First-principles data

Compound  Space group  Case  Method  Remark  Calculated electronic band gap [eV]  experimental value
Sn5SiGe6  #157  -  PBEsol  -  0.00  -
Mg2ZnO3  #71  (0 0 1) slab, 13.6 Å thin film  HSE06  -  2.85  -
InTe  C2/m  (010) surface, 6.7 Å film  HSEsol  doubtful: the step to a band edge, which was taken from another method's bands, may not hold here  0.63  bulk InTe (I4/mcm): band gap = 0.22 eV (polycrystal, optical absorption)
Li3Ag  P63/mmc  (0001) surface, 7.0 Å film  WC  -  0.00  -
TaW  C2/m  -  PBEsol  -  0.00  -
Li2TaNbO6  R3  -  vdW-DF2  -  3.82  -
W3S4Se2  #8  -  PBE+D3(BJ)  -  0.82  -
zinc-blende ZnSe  F-43m  -  rev-vdW-DF2  -  0.99  band gap = 2.6 eV (cubic)
TiO2-II  Pbcn  (010) surface, 5.6 Å film  HSE06  -  4.23  TiO2 (Pbcn): band gap = 3.18 eV (powder, nanostructure, valence-loss EELS and UV-VIS diffuse reflectance)
YScTa2O8  #3  -  GW (G₀W₀@PBE)  -  5.90  -
InGa2N3  #42  -  r²SCAN  -  0.31  -
Hg2Zn3S4Se  #160  -  PBEsol  -  0.40  -
corundum-type In2O3  R-3c  -  revPBE  -  1.22  optical gap = 3.7 eV (corundum (α))
WMoTeSSe2  #6  -  LDA  -  0.68  -
Ag4Mg2Ge2Te5S3  #1  -  PBE0@PBE  -  1.80  -
NaCl-type TlI  -  (1 1 0) slab, 12.6 Å thin film  PBE  -  2.10  bulk TlI (Cmcm): band gap = 2.79 eV
NiZnAs2Te2  #31  -  PBE  -  0.00  -
face-centered cubic Cd  -  (0 0 1) slab, 6.8 Å thin film  revPBE+D3(BJ)  -  0.00  bulk Cd (P63/mmc): band gap = 0 eV (a metal, no gap)
SnS2  Fd-3m  -  HSE06@PBE  -  1.94  SnS2 (P-3m1): band gap = 2.17 eV
SiGe3N4O2  #1  -  HSE06@PBE  -  4.56  -
IrTe2  #12  (0 0 1) slab, 9.0 Å thin film  r²SCAN  -  0.00  bulk IrTe2 (C2/m): band gap = 0 eV (a metal, no gap)
ordered Mg0.5Zn0.5O  #26  -  HSE06@PBE  -  3.73  Mg0.5Zn0.5O (alloy): band gap = 4.5 eV (film)
β-SiC  -  (1 1 0) slab, 4.6 Å layer with hydrogen surface passivation  vdW-DF  -  3.09  bulk SiC (3C, F-43m): band gap = 2.36 eV (approximate)
ordered TaW0.5Mo0.5  #71  (0 1 0) slab, 6.9 Å thin film  PBEsol  -  0.00  -